Task: estimate the GGA-PBEsol result for ScYAl2N4 [P2/m] (remark: without LO-TO splitting).
Answer: highest zone-center phonon 676 cm-1

Task: estimate the r²SCAN result for Sr6Bi3IBr2 [C2/m].
Answer: lattice constant a 8.458 Å, lattice constant b 14.64 Å, lattice constant c 8.105 Å, density 5.080 g/cm³, mean distance to the nearest neighbour 3.328 Å and β of the conventional cell 110.4 °

Task: estimate the MS-B86bl result for Ge9Si [R3m].
Answer: electron effective mass 0.03 m_e

Task: estimate the PET-MAD-S 1.6 (machine-learned potential) result for TaNbV2C3 [R3m].
Answer: elastic constant C44 86.40 GPa, Poisson's ratio (Hill average) 0.268, longitudinal speed of sound in a polycrystal 6.553 km/s, transverse speed of sound in a polycrystal 3.689 km/s and elastic Debye temperature 547.4 K

Task: estimate the r²SCAN result for Rb2K2BeP2 [R-3m].
Answer: electron effective mass 0.32 m_e

Task: estimate the r²SCAN result for PbSi3 [Fmm2].
Answer: density 4.709 g/cm³, mean distance to the nearest neighbour 2.428 Å, lattice constant a 4.060 Å, lattice constant b 9.721 Å, lattice constant c 10.42 Å and mean distance from the Pb site to its 4 nearest neighbours 2.661 Å

Q: What does MACE-MPA-0 (machine-learned potential) give for SrSc2HfO6 [R-3]?
A: The lowest optical phonon at the zone centre (negative if imaginary) is 95.95 cm⁻¹.

Q: What does BEEF-vdW give for BaFeO3 [Pm-3m]?
A: The magnetic moment is 0.72 μB/atom.
As measured, BaFeO3 (Pm-3m) has a saturation moment per atom of 0.7 μB (cubic perovskite, powder, in a saturating field, magnetisation).

Q: What does GGA-PBEsol give for CaMgSe2 [P4/mmm]?
A: The formation energy is -1.60 eV/atom.

Task: estimate the r²SCAN+SOC result for CdGa4Sb4Se [R3m].
Answer: calculated smallest direct gap 0.185 eV

Q: What does r²SCAN+rVV10 give for LuCoIn5 [P4/mmm]?
A: The volume is 21.2 Å³/atom.

Q: What does r²SCAN+SOC give for Sc2CdGa3 [P3m1]?
A: The formation energy is -0.54 eV/atom.

Q: What does AM05 give for La6FeRuBi2 [R3m]?
A: The density of states within about 0.4 eV of the Fermi level is 0.805 states/eV per atom.

Task: estimate the MACE-MPA-0 (machine-learned potential) result for Mg2YLu2In [P3m1].
Answer: bulk modulus 51 GPa

Q: What does r²SCAN give for FrLuTe2 [P63/mmc]?
A: The hole mass (harmonic mean over directions) is 0.411 m_e.

Q: What does PET-OMat-S (machine-learned potential) give for NbVAg8 [Cmmm]?
A: The lowest optical phonon at the zone centre (negative if imaginary) is 60.73 cm⁻¹.

Q: What does r²SCAN give for ZnTi [P4/nmm]?
A: The volume is 15.4 Å³/atom.

Q: What does GGA-PBEsol give for Al2GaB6 [R-3m]?
A: The lowest optical phonon at the zone centre (negative if imaginary) is 156.4 cm⁻¹.

Q: What does r²SCAN give for SrCd3In6O12Te [R3m]?
A: The electron effective mass is 0.23 m_e.

Task: estimate the GW (G₀W₀@HSE06) result for GeSi3 [Cmcm] (-2.25% (001) biaxial strain).
Answer: calculated band gap 0.80 eV

Q: What does MACE-MPA-0 (machine-learned potential) give for AlInGa2Sb3As [Cm]?
A: The elastic Debye temperature is 232.6 K.

Q: What does LDA give for Ca2PtAu [Amm2]?
A: The density of states within about 0.2 eV of the Fermi level is 0.363 states/eV per atom and the mean Fermi velocity is 6.157 10⁵ m/s.

Q: What does DD-RSH-CAM give for KAgF6 [R-3m] (at a pressure of 6 GPa)?
A: The calculated band gap is 5.69 eV.

Q: What does HSE give for ScPtNiSn [F-43m]?
A: The calculated band gap is 0.00 eV.

Q: What does LDA give for Cu5Al3 [Cmmm]?
A: The density of states within about 0.2 eV of the Fermi level is 0.172 states/eV per atom.

Q: What does MACE-MPA-0 (machine-learned potential) give for RuCoPbO6 [P312] (at a pressure of 6 GPa)?
A: The volume is 11.7 Å³/atom.

Task: estimate the Tersoff (force field) result for 33R-SiC (+1% (11-20) biaxial strain).
Answer: volume 10.0 Å³/atom
Measurements on unstrained SiC (P3m1) find a volume of 10.34 Å³/atom (diffraction).

Task: estimate the r²SCAN result for Sc2YN3 [Immm].
Answer: formation energy -2.10 eV/atom

Task: estimate the PBEsol+D3(BJ) result for SrCaNH [R3m].
Answer: formation energy -0.86 eV/atom

Q: What does AM05 give for IrPtSi2 [Pmc21]?
A: The volume is 14.4 Å³/atom.

Task: estimate the GGA-PBEsol result for ZrFe2Ga [Fm-3m].
Answer: elastic constant C12 135.7 GPa, elastic constant C44 99.56 GPa, largest spin moment on one atom 0.518 μB, Poisson's ratio (Hill average) 0.293, longitudinal speed of sound in a polycrystal 5.998 km/s and transverse speed of sound in a polycrystal 3.245 km/s

Q: What does GGA-PBEsol give for B8P5Sb3 [Pm]?
A: The elastic Debye temperature is 709.5 K.